We ran RPBE on fluorite calcium fluoride and found that its shear modulus (Hill average) is 34.06 GPa, its Young's modulus (Hill average) is 87.55 GPa, its elastic constant C11 is 141.2 GPa, its elastic constant C12 is 31.28 GPa and its elastic constant C44 is 24.47 GPa. Experimentally, it has a shear modulus of 42 GPa (cubic, 293 K, polycrystal average from single-crystal data), a Young's modulus of 96.5 GPa (single crystal), a C11 of 170.78 GPa (single crystal, 293 K), a C12 of 46.6 GPa (fluorspar, single crystal, 298 K) and a C44 of 33.83 GPa (single crystal, 300 K).
We ran PET-MAD-S 1.6 (machine-learned potential) on ordered In0.5Ga0.5As0.25Sb0.75 (Imm2, no. 44) (at 0.5 GPa) and found that its volume is 26.2 Å³ per atom.
We ran PBE on Al4 Co1 Sr1 (Cmcm, no. 63) and found that its volume is 18.9 Å³ per atom.
When TaTiAl10 (P312) is calculated with PBEsol, the formation energy is -0.17 eV per atom.
When α-chromium(III) oxide (-3% biaxial strain in the (0001) plane) is calculated with rigid-ion Morse (force field), the volume is 9.5 Å³ per atom. Measurements on unstrained Cr2O3 (R-3c) find a volume of 9.64 Å³/atom (298 K, diffraction).
When Al1 C1 Cr1 Ti1 (P-3m1, no. 164) (-1% biaxial strain in the (0001) plane) is calculated with PBE, the lattice constant a is 2.933 Å, the lattice constant c is 13.20 Å, the density is 4.689 g/cm³, the mean distance to the nearest neighbour is 2.186 Å, the shortest distance from Cr to its first shell of neighbours is 1.983 Å and the longest distance from Cr to its first shell of neighbours is 1.983 Å.
When ordered Hf0.5Zr0.5O2 (P-4m2, no. 115) (+0.8% biaxial strain in the (110) plane) is calculated with PBEsol, the static dielectric constant is 71.1. In experiments on Hf0.5Zr0.5O2 (alloy, Pca21), the static permittivity is 36 (10 nm film, 1 kHz, zero bias, oxygen-rich (10 s ozone dose), ferroelectric, small-signal capacitance).
We ran SevenNet-0 (machine-learned potential) on RhCoCuNi (C2) and found that its formation energy is 0.10 eV per atom.
We ran PBEsol on ZnSiO3 (zinc metasilicate) (Pnma, no. 62) and found that its hole mass (harmonic mean over directions) is 2.050 m_e.
When Ge2 Hf1 O8 Sn1 (I-4m2, no. 119) is calculated with r2SCAN (remark: doubtful: it includes the strain energy of another functional's geometry), the formation energy is -2.29 eV per atom.
We ran r2SCAN on Pb4 Se7 Sn3 (R-3m, no. 166) and found that its volume is 28.3 Å³ per atom.
When rock-salt cesium bromide is calculated with PBE (remark: without LO-TO splitting), the highest zone-center phonon frequency is 64 cm⁻¹. Experiment gives CsBr (Pm-3m) a highest zone-centre phonon of 76.39 cm⁻¹ (measured phonon dispersion).
We ran MS2 on Mn1 Re1 Sb2 Yb1 (P3m1, no. 156) (at 4 GPa) (remark: 4f moments left out) and found that its net magnetic moment is 0.47 μB per atom.
When Mo1 N1 Nb1 (P3m1, no. 156) is calculated with PBEsol, the theoretical band gap is 0.00 eV.
When B2 nickel monoaluminide (Pm-3m, no. 221) is calculated with PBE, the density of states within about 0.2 eV of the Fermi level is 0.426 states/eV per atom and the mean Fermi velocity is 6.890 10⁵ m/s.
We ran LDA on CrMn5GaGe (Amm2) (remark: doubtful: it includes the strain energy of another functional's geometry) and found that its formation energy is 0.01 eV per atom.
When C3 Ge1 O8 (C2, no. 5) (+1% uniaxial strain along [100]) is calculated with CHGNet 0.3.0+D3(BJ) (machine-learned potential), the energy relative to the unstrained cell is 0.208 meV/atom and the uniaxial stress, positive in tension is 0.819 GPa.
We ran MACE-MPA-0 (machine-learned potential) on ordered CaTe0.5Se0.5 (P4mm, no. 99) (P4mm order with 50% unlike pairs) and found that its volume is 29.8 Å³ per atom.
When Cd8S3Te5 (P3m1) (+2% uniaxial strain along [0001], other dimensions held) is calculated with PBEsol, the mean distance to the nearest neighbour is 2.667 Å, the shortest distance from Te to its first shell of neighbours is 2.783 Å and the longest distance from Te to its first shell of neighbours is 2.854 Å.
We ran PBEsol on SiSn (I-4m2) (at 1.5 GPa) and found that its lattice constant a is 5.269 Å, its lattice constant c is 2.967 Å, its density is 5.917 g/cm³, its mean distance to the nearest neighbour is 2.737 Å, its shortest distance from Sn to its first shell of neighbours is 2.737 Å and its longest distance from Sn to its first shell of neighbours is 2.967 Å.
We ran r2SCAN on Li1 O6 Ti2 Y1 (Pmn2_1, no. 31) and found that its formation energy is -3.39 eV per atom.
When an isolated sheet of Mo1 S1 Se1 (+3.6% uniaxial strain along a shortest lattice vector, other dimensions held) is calculated with HSE06 (remark: doubtful), the ionization potential is 5.64 eV.
We ran PBEsol on Cu3 Ga1 N1 (Pm-3m, no. 221) and found that its volume is 12.1 Å³ per atom.
We ran HSE06 on FeCr2S4 (iron chromium sulfide) (Fd-3m, no. 227) (+2.4% uniaxial strain along [110], other dimensions held) and found that its largest spin moment on one atom is 3.280 μB. Measurements on unstrained FeCr2S4 (Fd-3m) find an ordered moment of 4.2 μB (powder, for Fe, neutron diffraction).
When δ-tungsten mononitride (+1% uniaxial strain along [1-100], other dimensions held) is calculated with PBEsol (remark: without LO-TO splitting), the highest zone-center phonon frequency is 478 cm⁻¹.
When As2 Cu3 Pt1 (P-4m2, no. 115) is calculated with LDA, the theoretical band gap is 0.00 eV.
We ran rVV10 on C3 Pb1 Si3 Sn1 (P3m1, no. 156) (+1.5% shear strain between [1-100] and [0001]) and found that its theoretical band gap is 0.00 eV.
When Ge1 Si1 Sn1 (Imm2, no. 44) (+3% uniaxial strain along [100]) is calculated with GFN1-xTB (tight binding), the volume is 26.2 Å³ per atom.
When ordered Zn0.5Hg0.5La2Se4 (I-4, no. 82) (-1% biaxial strain in the (001) plane) is calculated with PET-OMat-S (machine-learned potential), the energy relative to the unstrained cell is 1.068 meV/atom and the mean in-plane stress, positive in tension is -0.586 GPa.
We ran MACE-MPA-0 (machine-learned potential) on Si4 Ti1 V1 (F222, no. 22) and found that its volume is 13.2 Å³ per atom.
When PbSi3C4 (P3m1) is calculated with GFN1-xTB (tight binding), the theoretical band gap is 1.93 eV.
When CoWSi2 (P4/mmm) is calculated with PET-OMat-S (machine-learned potential), the shear modulus (Hill average) is 74.93 GPa, the Young's modulus (Hill average) is 200.4 GPa, the Poisson's ratio (Hill average) is 0.337, the longitudinal speed of sound in a polycrystal is 5.599 km/s, the transverse speed of sound in a polycrystal is 2.775 km/s and the elastic Debye temperature is 396.9 K.